Simulation summary

[PBE] CoErB₄ [Pbam]: cell volume per atom = 9.3 Å^3/atom
[PBE] spinel In₂ZnO₄ [Fd-3m], uniaxially strained by +1.2% along [001]: E(ε) − E(0) = 0.681 meV per atom, uniaxial stress (+ tensile, − compressive) = 1.479 GPa
[LAK] ZrCrN2 [P-3m1] (remark: not the ground state): near-Fermi-level density of states (DOS, window half-width ≈ 0.2 eV) = 0.228 states/eV per atom, average Fermi velocity = 5.619 10⁵ m/s, spin polarization near E_F = 19.10 %, highest spin magnetic moment among all atomic sites = 2.529 Bohr magnetons
[PW91] In₄ISe₂S [Cm]: calculated VBM–CBM gap = 0.00 eV
[PBE] CuLi₃ [Pm-3m] (remark: without LO-TO splitting): highest optical phonon frequency at Γ = 419 1/cm
[PBE] MgCu₂SiO₄ [P-3m1], at 6 GPa: cell volume per atom = 10.5 Å^3/atom
[PBE] CrOBr, ultrathin sheet: highest spin magnetic moment among all atomic sites = 2.877 Bohr magnetons
[PET-OMat-S (machine-learned potential)] Fe2PdMn [P3m1] (remark: not the ground state): elastic stiffness coefficient c44 = 48.03 GPa, Poisson's ratio (Hill) = 0.229, longitudinal wave velocity of the polycrystalline aggregate = 4.467 km/s, polycrystalline shear wave velocity = 2.648 km/s, Debye temperature Θ_D from the average sound velocity = 377.4 K
[EAM (force field)] CuCo [P-6m2]: cell volume per atom = 11.5 Å^3/atom
[PBEsol] PbTaCSn [P3m1], on the lattice of GeTaCSn: mean nearest-neighbor separation = 2.301 Å, first-shell ⟨d⟩ at the Pb site = 2.884 Å
[PBE] GaSc₂N₃ [Immm], at 5 GPa: static k value = 68.4
[PBE+D3(BJ)] CuSnO₂ [P4mm]: cell volume per atom = 15.1 Å^3/atom
[AM05] Co₆WTa [P-6m2], +0.75% (11-20) biaxial strain: near-Fermi-level density of states (DOS, window half-width ≈ 0.2 eV) = 0.994 states/eV per atom
[PBE] cubic perovskite MnKF₃: highest spin magnetic moment among all atomic sites = 4.521 Bohr magnetons; vs observed: ordered moment = 5 μB (perovskite, for Mn)
[PBE0] ZnMgO₂ [P3m1]: calculated VBM–CBM gap = 4.11 eV; vs observed: ZnMgO2 (alloy, P63mc): band gap = 4.5 eV (film)
[PBEsol+D3] CaK₂C₂O₆ [R-3m], uniaxially strained by +1.5% along [1-100]: cell volume per atom = 13.4 Å^3/atom; vs observed: unstrained CaK2C2O6 (R-3m): volume = 13.76 Å³/atom (diffraction)
[vdW-DF-cx] Hf₂CN [R-3m], uniaxially strained by +2% along [0001]: near-Fermi-level density of states (DOS, window half-width ≈ 0.2 eV) = 0.226 states/eV per atom, average Fermi velocity = 9.140 10⁵ m/s
[PET-MAD-S 1.6 (machine-learned potential)] VMoC₂ [Pmma]: bulk modulus B_0 = 262 GPa
[PBEsol] CuAu-ordered Ga₂PAs, uniaxially strained by +1% along [001]: calculated lowest direct bandgap = 0.996 eV; vs observed: GaP0.5As0.5 (alloy, F-43m): smallest direct gap = 2.04 eV (polycrystal, 1e+17 carriers per cm³, 300 K, electroreflectance)
[PET-OMAD-S (machine-learned potential)] Al₈Cu₃Ir [C222], -1.5% (010) biaxial strain: E(ε) − E(0) = 3.406 meV per atom, average of the two in-plane principal stresses (tension taken as positive) = -2.594 GPa
[TASK] monoclinic InSe [C2/m]: calculated lowest direct bandgap = 2.118 eV; vs observed: InSe (rhombohedral, R3m): smallest direct gap = 1.35 eV
[HSE06] SnHfO₄ [P-4m2], in the unit cell of HfTiO₄: calculated VBM–CBM gap = 3.56 eV
[PBEsol] GeSi3O8 [C2/m], +1% uniaxial strain along [001]: electron effective mass m* = 0.43 mₑ
[optB88-vdW] CrMgO₄ [Cmcm], uniaxially strained by +1% along [001]: hole conductivity effective mass (directional harmonic mean) = 2.048 mₑ
[PBE] B2 GaNi [Pm-3m] (remark: doubtful): ρ_calc = 8.558 g/cm3
[PBE0] PtZrSe₄ [P2/m]: calculated VBM–CBM gap = 0.00 eV
[SevenNet-l3i5 (machine-learned potential)] PtCoGe2 [Pmc21]: E_f = -0.36 eV atom⁻¹
[r²SCAN+D3(BJ)] BiSbSeTe₂ [Cm], +3% (001) biaxial strain: cell parameter a = 21.12 Å, b = 4.382 Å, lattice parameter c = 7.243 Å, ρ_calc = 6.675 g/cm3, mean nearest-neighbor separation = 2.973 Å, minimum distance from Te to its nearest neighbors = 2.958 Å
[PBEsol] Sn₂In₃Pt₃ [Pm]: first-shell ⟨d⟩ at the In site = 3.134 Å
[LDA] PbAl₂Mn₂Si [P4mm], non-spin-polarized: near-Fermi-level density of states (DOS, window half-width ≈ 0.4 eV) = 0.994 states/eV per atom, energy relative to the FM-initialized state = 43.96 meV per Mn atom
[MACE-MPA-0 (machine-learned potential)] Co₄NbTi [F-43m]: E_f = -0.23 eV atom⁻¹
[LDA] SnSi2C3 [I-4m2]: hole conductivity effective mass (directional harmonic mean) = 0.471 mₑ